DFT results

| compound | space group | case | functional | calculated band gap [eV] | measured |
|---|---|---|---|---|---|
| Zn7S3SeTe3 | R3m, rhombohedral | - | HSE | 1.2 | - |
| Cd3Mg2Te5 | Imm2, orthorhombic | - | r²SCAN | 1.7 | Cd0.6Mg0.4Te (alloy, F-43m): band gap = 2.35 eV (film, 5 K) |
| Zn5S2Se3 | R-3m, rhombohedral | - | HSE | 0.0 | ZnS0.4Se0.6 (alloy, F-43m): band gap = 2.83 eV (film, optical transmittance) |
| In3AlSb2As2 | C2 | - | rVV10 | 0.0 | - |
| BaZnAlSi2 | I-4m2, tetragonal | - | HSE | 0.0 | - |
| Au2AgGa | I4/mmm, tetragonal | fixed Pt2AgGa cell | HSE | 0.0 | - |
| ScInGaN3 | P3m1, trigonal | -0.75% [0001] uniaxial strain | HSE | 2.8 | - |
| TaAu5 | C2/m, monoclinic | 9 GPa | HSE | 0.0 | - |
| BAl2P2Sb | P3m1, trigonal | - | HSE | 1.4 | - |
| In2CuSn | Pm, monoclinic | - | DFT-LDA | 0.0 | - |
| B4N3P | Pm | - | r²SCAN0 | 2.6 | - |
| Ta2TiVSi4 | Pmm2 | - | r²SCAN+SOC | 0.0 | - |
| La2Ni2AsP | Amm2, orthorhombic | - | PBEsol+DMFT | 0.0 | - |
| NbSn2S6 | R-3, rhombohedral | - | r²SCAN+rVV10 | 0.0 | - |
| Li2Ga2S3Se | C2, monoclinic | - | HSE | 3.9 | - |
| TeOS | P21/m, monoclinic | - | HSE12 | 2.6 | - |